{"formula": "Ti2MnCo5B2", "sg": "P4/mbm, #127", "xc": "r²SCAN", "D_calc [g/cm3]": 7.39, "decomposition energy (negative if stable) [meV atom⁻¹]": 32, "cohesive energy E_c [eV atom⁻¹]": 5.32, "electronic density of states at the Fermi level N(E_F) [per eV per atom]": 0.32}
{"formula": "Mg4Al6O12S", "sg": "I-43m, #217", "xc": "r²SCAN", "formation enthalpy [eV atom⁻¹]": -3.1}
{"formula": "Sc2InTe4", "sg": "Cmcm, #63", "xc": "r²SCAN", "bulk modulus [GPa]": 44}
{"formula": "Ba2SrO3", "sg": "Immm, #71", "xc": "r²SCAN0", "cell volume per atom [Å³ per atom]": 20}
{"formula": "MgTi3", "sg": "Pm-3m, #221", "case": "(110) face", "xc": "r²SCAN", "E_vac − E_F [eV]": 3.4}
{"formula": "SrLaScO4", "sg": "Cmc21, #36", "xc": "an estimate of Ce³⁺'s light (PBEsol ΔSCF and a learned potential's force constants)", "estimated Ce³⁺ Stokes shift [eV]": 0.78, "predicted full width at half maximum of each of the two Ce³⁺ emission sub-bands at 300 K [meV]": 351}
{"formula": "SrMn23F48", "sg": "P1, #1", "xc": "r²SCAN+U", "formation enthalpy [eV atom⁻¹]": -3.0}
{"formula": "MgCr2Se4", "sg": "Fd-3m", "xc": "r²SCAN", "net magnetization [μ_B/atom]": 0.9}